compound	space group	system	theory	remark	result	experimental value
Rb2PbTe2	Ibam	-0.75% biaxial strain in the (001) plane	PBEsol	-	volume 45.0 Å³/atom	-
TiMn2Se6	P-3m1	on the lattice of TiMn2S6	HSE06	-	density of states within about 0.2 eV of the Fermi level 0.261 states/eV per atom; spin polarisation near the Fermi level 67.08 %; largest spin moment on one atom 3.489 μB	-
MgAg2TeSe4	P2/m	-	SCAN+rVV10	doubtful: it includes the strain energy of another functional's geometry	energy relative to the Imma order with 46% unlike pairs 0.272 meV/atom	-
KMgBiI6	P312	-	ωB97X	-	computed smallest direct gap 7.644 eV	-
TlPbBr3	Pnma	-	r2SCAN	-	lattice constant a 8.451 Å; lattice constant b 4.609 Å; lattice constant c 17.39 Å; density 6.388 g/cm³; mean distance to the nearest neighbour 3.098 Å; shortest distance from Pb to another atom 3.022 Å	-
Sr2CrTaO6	P4/mbm	spins alternating (100) planes	TASK	-	magnetic moment 0.00 μB/atom	-
YAg5	C2/m	on the lattice of ScAg5	TM	-	density of states within about 0.2 eV of the Fermi level 0.442 states/eV per atom	-
rock-salt indium arsenide	-	-	LDA	doubtful	elastic constant C11 162.1 GPa	-
HfMo3N4	C2/m	-	MS2	-	density of states within about 0.2 eV of the Fermi level 0.338 states/eV per atom	-
Ca2MnO3Br	P4/nmm	-	LDA	not the ground state	magnetic moment 0.57 μB/atom	-
chalcopyrite zinc germanium arsenide	-	at 0.5 GPa	B1WC	-	computed band gap 1.16 eV	ZnGeAs2 (I-42d) at ambient pressure: band gap 1.15 eV
Zn2Hf7O16	R-3	-	r2SCAN	doubtful	hole mass (harmonic mean over directions) 4.897 m_e	-
wurtzstannite copper zinc silicon selenide	-	-1% biaxial strain in the (010) plane	PBEsol	-	volume 20.6 Å³/atom	-
Sc3In5	Cmmm	-	r2SCAN	-	elastic Debye temperature 285.9 K	-
germanium-III	-	-	GFN1-xTB (tight binding)	-	hole mass (harmonic mean over directions) 0.203 m_e	Ge (phase not stated): hole mass 0.34 m_e (20 to 300 K, average hole mass from electrical measurements)
BiAs7S12	Pm	-	mTASK	-	computed smallest direct gap 1.654 eV	-
Sn4Cd3PbSe2Te6	Pm	on the lattice of Sn4PbGe3Se2Te6	PBEsol	-	computed band gap 0.00 eV	-
Cd5BeS5Te	P3m1	-	MACE-MPA-0 (machine-learned potential)	-	bulk modulus 50 GPa	-
Hf4AlC3	P63/mmc	on the lattice of Hf4InC3	r2SCAN	-	mean distance to the nearest neighbour 2.369 Å; mean distance from the Al site to its 12 nearest neighbours 3.192 Å	-
MnBO3	R-3c	-	TM	-	computed band gap 0.00 eV	-
Pb4SnSTe4	I4/mmm	-	LDA	-	volume 31.2 Å³/atom	-
GeSiC	Ima2	at 4.5 GPa	r2SCAN+D3(BJ)	-	density of states within about 0.2 eV of the Fermi level 0.350 states/eV per atom	-
BaGe7P12	R-3	-	HSE06	-	computed smallest direct gap 1.775 eV	-
Ca3LaRh4Sn8	Cm	at 1 GPa	PBEsol	-	volume 21.7 Å³/atom	-
La3Ga5SnO14	P321	-	PBEsol	-	hole mass (harmonic mean over directions) 3.266 m_e	-
Mg2Mn2S3Se	Cm	+1% uniaxial strain along [001]	HSE06	-	volume 23.4 Å³/atom	-
SrFeBi2O6	R3	spins parallel	MS-B86bl	-	largest spin moment on one atom 3.984 μB	-
Nb5MoRu4	P4/mmm	-	SevenNet-l3i5 (machine-learned potential)	-	volume 16.3 Å³/atom	-
Ti3TaMn4	Fmmm	-	r2SCAN	doubtful: it includes the strain energy of another functional's geometry	formation energy -0.08 eV/atom	-
Se2Cl	C2/m	-	r2SCAN+D3(BJ)	-	computed band gap 0.97 eV	-
KCuC2N2	R-3m	-	PBEsol	-	static dielectric constant 3.7	-
epsilon-indium monoselenide	-	-	rVV10	-	bulk modulus 28 GPa	InSe (3-layer polytype, R3m): bulk modulus 35 GPa (ultrasonic measurement)